YCu4Zn in P-6m2 by DFT-r2SCAN -> shear modulus 46 GPa, Young's modulus 123 GPa
chalcopyrite InGaP2 in I-42d by DFT-HSE06 -> net magnetic moment 0.00 μB/atom
LiSi6C6 in P3m1 by DFT-r2SCAN -> volume 10.9 Å³/atom
AgMg2InTe4 in I-42m by r²SCAN+rVV10 -> shear modulus 13 GPa, Young's modulus 35 GPa
RbBiO3 in Pm-3m by r²SCAN+rVV10 -> plasma frequency along a 2.49 eV, plasma frequency along b 2.49 eV, plasma frequency along c 2.49 eV, highest plasma frequency of any direction 2.49 eV
K2Cu3Se3 in Cmcm by r²SCAN+rVV10, for the best-conducting or the mean polarisation -> energy of the lowest plasmon for the best-conducting or the mean polarisation 1.75 eV
GaO in Pbca, gap: G0W0, wavelength: 589, thickness: 500 by DFT-r2SCAN -> calculated Kane energy of the transition across the least direct gap 4.42 eV
NdCrOS2 in C2/m by DFT-HSE06 (remark: 4f levels left out) -> calculated least direct gap 1.98 eV
marcasite-type RuP2 in Pnnm by DFT-r2SCAN -> volume 14.6 Å³/atom; vs observed: volume 14.42 Å³/atom (diffraction)
SnSbSe in P3m1 by r²SCAN+rVV10 -> density 6.14 g/cm³, energy above competing phases 45 meV/atom, cohesive energy 3.26 eV/atom
Cu2NiO2 in C2/c by Boltzmann equation in r²SCAN+U -> share of the lattice thermal conductivity that is tunnelling between modes at 300 K by the Boltzmann equation in r2SCAN+U 3.84 %, mean width of the phonons, as a share of their frequency, in r2SCAN+U at 300 K 1.7 %
ThMo2O6 in Pnma by r²SCAN+U -> largest atomic moment 1.06 μB, magnetisation 0.00 T, lead of parallel spins over the best other order -2 meV per magnetic atom